First-principles data

Q: What does GGA-PBEsol give for MgSO4 in Pnma?
A: The mass per unit volume is 2.929 g/cc, the mean NN distance is 1.562 Å, the lattice parameter a is 8.606 Å, the b is 6.668 Å, the cell parameter along the c axis is 4.755 Å and the average distance from the Mg site to its 6 nearest neighbors is 2.110 Å.
Experimentally, it has a = 8.575, b = 6.699, c = 4.742 Å (diffraction, on the paper's own axes). Experimentally, MgSO4 (orthorhombic) has a density of 2.93 g/cm³.

Q: What does GGA-PBEsol give for LiFeO2 in I4_1/amd?
A: The mass per unit volume is 4.430 g/cc, the mean NN distance is 2.026 Å, the lattice parameter a is 5.806 Å, the cell parameter along the c axis is 8.432 Å and the average distance from the Fe site to its 4 nearest neighbors is 1.998 Å.
Experimentally, LiFeO2 (cubic, Fm-3m) has a density of 4.368 g/cm³ (single crystal).

Task: estimate the r²SCAN result for ZrScInC in P-6m2.
Answer: mass per unit volume 5.908 g/cc, mean NN distance 2.519 Å, lattice parameter a 3.362 Å, cell parameter along the c axis 15.11 Å and average distance from the Sc site to its 3 nearest neighbors 2.337 Å

Task: estimate the GGA-PBEsol result for ordered BaZr0.5Ti0.5O3 in Fm-3m (input structure in space group R3m).
Answer: mass per unit volume 6.246 g/cc, mean NN distance 2.174 Å, lattice parameter a 8.154 Å and closest interatomic contact involving titanium 1.983 Å